V2MoTe6 (C2/m)
functional: rVV10
ΔE_f: -0.21 eV atom⁻¹

HfPt (P2₁/m)
functional: vdW-DF2
ΔE_f: -1.14 eV atom⁻¹
measured: HfPt (Cmcm): formation enthalpy = -226 kJ/mol, or -1.171 eV/atom (experimental value quoted from Gachon et al.)